* monoclinic P4O8 [C2/c, #15]: r2SCAN+rVV10 volume 13.2 Å3/atom
* argyrodite-type Ag7TaS6 [Pc, #7]: r²SCAN volume 21.4 Å3/atom [measured: volume 20.77 Å³/atom (diffraction)]
* ScRuSi [P-62m]: PBEsol volume 15.1 Å3/atom
* Ba8Ca8Mo7TeF56 [P1]: r2SCAN+U volume 15.2 Å3/atom
* CoSn-type PtTl: r²SCAN volume 21.9 Å3/atom
* Ca8BiIn15O32 [R-3m]: r2SCANh volume 14.3 Å3/atom
* trigonal Hg4SeS3 [P3_121, #152]: r²SCAN volume 26.1 Å3/atom
* Bi15Sc16OsO48 [P1]: r²SCAN volume 13.6 Å3/atom
* orthorhombic Cu2MgSiSe2S2 [Pmn2_1, #31]: HSE06 volume 20.6 Å3/atom
* cubic Sr16Al24O49Se3 [F-43m, #216]: r²SCAN volume 17.3 Å3/atom
* orthorhombic ScGa2 [Imma, #74]: r2SCAN+rVV10 volume 17.5 Å3/atom [measured: volume 18.06 Å³/atom (diffraction)]
* Sm3RuGa3 [C2/m]: r2SCAN+rVV10 volume 22.5 Å3/atom